Computed values

AuCuIn4 (P4/mmm) by PET-MAD-S 1.6 (machine-learned potential) → bulk modulus 63 GPa
Ga4P3Bi (P-43m) by r2SCAN → calculated band gap 0.3 eV
Au3PS4 (Pmn21) by PBEsol (remark: doubtful: it relaxed to a cell whose proportions differ from the given one's by over 8%) → lowest optical phonon at the zone centre (negative if imaginary) -58.30 cm⁻¹, mean electronic relative permittivity 9.557, long-wavelength refractive index (mean over directions) 3.091
GaSbO4 (C2/m), on the lattice of ScSbO4 by PBEsol → lowest optical phonon at the zone centre (negative if imaginary) 88.58 cm⁻¹
Ca5Bi2O2 (P4/mmm) by PBEsol → volume 24 Å³/atom
HfIrAuIn (F-43m) by PBEsol → density of states within about 0.2 eV of the Fermi level 0.547 states/eV per atom, mean Fermi velocity 5.395 10⁵ m/s, elastic constant C11 177.0 GPa, elastic constant C12 180.7 GPa, elastic constant C44 63.66 GPa, Drude plasma energy (mean over directions) 4.994 eV
Ra4SO3 (C2/m) by PBEsol → mean electron mass 0.27 m_e
YRu2GeSi (I4mm), +3% biaxial strain in the (001) plane by r2SCAN (remark: without LO-TO splitting) → top optical phonon 366 cm-1
magnesium metavanadate (MgV2O6) (C2/m), -1.6% biaxial strain in the (001) plane by HSE06 (remark: doubtful: this method may have relaxed the cell to another structure than the given one) → calculated band gap 4.2 eV
La2Rh (P-3m1) by SCAN → energy of formation -0.6 eV/atom
LaRuSi (P4/nmm) by PET-OMat-S (machine-learned potential) → volume 22 Å³/atom; vs measured: volume = 20.92 Å³/atom (diffraction)
Cd3SeTe2 (I-4m2) by PBEsol+D3 → energy of formation -0.4 eV/atom